First-principles data

ordered Rb0.5K0.5PbAs in #156, point defect Vac_{As}^{0} (site 1 of 2), 24-atom cell, μ_i = μ_i(pure element) by PET-OMat-S (machine-learned potential) => defect formation energy 0.91 eV
Sc2Mn3Ge (10-10) surface in #194, 12.7 Å thick film by DFT (PBEsol) => electron work function 3.70 eV
CsCl-type ScCo by r2SCAN+rVV10 => mean atomic volume 15.3 Å^3/atom; vs observed: volume 15.55 Å³/atom (diffraction)
Pd2B (110) surface in #58, 3.5 Å thick film by vdW-DF => electron work function 4.42 eV